DFT results

Task: estimate the DFT (PBEsol) result for PbTiO3 [P4mm, tetragonal] (ε_biax = +2.4% in the (001) plane).
Answer: energy relative to the unstrained cell 7.789 meV/atom and mean in-plane stress, positive in tension 4.523 GPa

Q: What does PET-OMAD-S+D3(BJ) (machine-learned potential) give for WSeS [Cm, monoclinic] (ε_biax = -2% in the (001) plane)?
A: The volume is 17.2 Å³ per atom.

Task: estimate the DFT (PBEsol) result for HfVSe4 [P2_1/c, monoclinic].
Answer: mean distance from the Se site to its 3 nearest neighbours 2.555 Å

Task: estimate the MACE-MPA-0 (machine-learned potential) result for Ge3C [P3m1, trigonal].
Answer: bulk modulus 82 GPa

Task: estimate the DFT (PBE) result for Pb5C3Ge2 [R3m, rhombohedral] (under 2 GPa pressure).
Answer: change in volume -4.361 %

Task: estimate the r2SCAN+D3(BJ) result for SnPtSe4 [P2/m, monoclinic].
Answer: volume 23.6 Å³ per atom

Q: What does DFT (PBEsol) give for cubic GaAs?
A: The volume is 22.7 Å³ per atom.
Measurements on it find a volume of 22.59 Å³/atom (diffraction).

Q: What does DFT-LDA give for W2S3Se [P3m1]?
A: The hole mass (harmonic mean over directions) is 0.742 m_e.

Q: What does r2SCAN meta-GGA give for MgCd5Se6 [P3m1, trigonal]?
A: The volume is 28.4 Å³ per atom.

Q: What does DFT (PBEsol) give for Li8PbO6 [R-3, rhombohedral]?
A: The static dielectric constant is 12.4.

Q: What does r2SCAN meta-GGA give for K2PdBr3Cl [Amm2]?
A: The volume is 32.6 Å³ per atom.

Task: estimate the DFT-LDA result for PbSiCSn [P3m1, trigonal].
Answer: density of states within about 0.2 eV of the Fermi level 0.311 states/eV per atom

Q: What does RPBE give for ZnO [F-43m] (+1.5% uniaxial strain along [111])?
A: The theoretical smallest direct gap is 0.915 eV.
In experiments on unstrained ZnO (zinc blende, F-43m), the band gap is 3.27 eV.

Q: What does r2SCAN meta-GGA give for Cs2RbYF6 [Fm-3m, cubic]?
A: The volume is 22.5 Å³ per atom.
Experiment gives it a volume of 22.29 Å³/atom (diffraction).

Q: What does GLLB-SC give for MgCd5S6 [P31m, trigonal] (uniaxial strain ∥ [0001]: +2%)?
A: The hole mass (harmonic mean over directions) is 0.550 m_e.

Q: What does GFN1-xTB (tight binding) give for Ru3IrO8 [P2/m]?
A: The bulk modulus is 171 GPa.

Task: estimate the DFT (PBE) result for CoPtGeSi [Pmn2_1, orthorhombic].
Answer: formation energy -0.42 eV per atom

Q: What does r2SCAN meta-GGA give for Ta2TiC3 [Immm, orthorhombic]?
A: The density of states within about 0.2 eV of the Fermi level is 0.291 states/eV per atom.

Q: What does rev-vdW-DF2 give for WZrSe3Te [P3m1, trigonal] (lattice parameters set to WMoSe3Te values)?
A: The density of states within about 0.2 eV of the Fermi level is 0.379 states/eV per atom.

Q: What does revPBE give for PdTi3Ge2Si2 [Pm]?
A: The density of states within about 0.2 eV of the Fermi level is 0.731 states/eV per atom.

Q: What does r2SCAN meta-GGA give for Hf4CN2 [I4/mmm, tetragonal]?
A: The volume is 13.5 Å³ per atom.

Q: What does B3LYP give for cubic SrZrO3 (ε_biax = +3% in the (111) plane)?
A: The theoretical band gap is 4.77 eV.

Q: What does PBE0 give for rock-salt PbTe [Fm-3m] (+2.4% uniaxial strain along [001])?
A: The theoretical band gap is 1.72 eV.
In experiments on unstrained PbTe (cubic, Fm-3m), the band gap is 0.31 eV (298 K).

Task: estimate the DFT-LDA result for ScInAlN3 [P3m1].
Answer: lattice constant a 3.099 Å, lattice constant c 7.553 Å, density 6.048 g/cm³, mean distance to the nearest neighbour 2.155 Å, shortest distance from N to its first shell of neighbours 2.093 Å and longest distance from N to its first shell of neighbours 2.291 Å